revPBE+D3 predicts that magnesium silicide in Fm-3m has an isotropic shear modulus of 51.6 GPa, an aggregate Young's modulus of 121 GPa, an isotropic Poisson's ratio of 0.170, an elastic modulus C<sub>11</sub> of 129 GPa, an elastic modulus C<sub>12</sub> of 27.0 GPa and an elastic modulus C<sub>13</sub> of 27.0 GPa. When it is measured, the shear modulus is 47.6 GPa (single crystal, isotropic average of measured single-crystal elastic constants), the Young's modulus is 117 GPa, the Poisson's ratio is 0.18, the C11 is 121 GPa (300 K) and the C12 is 22 GPa (300 K).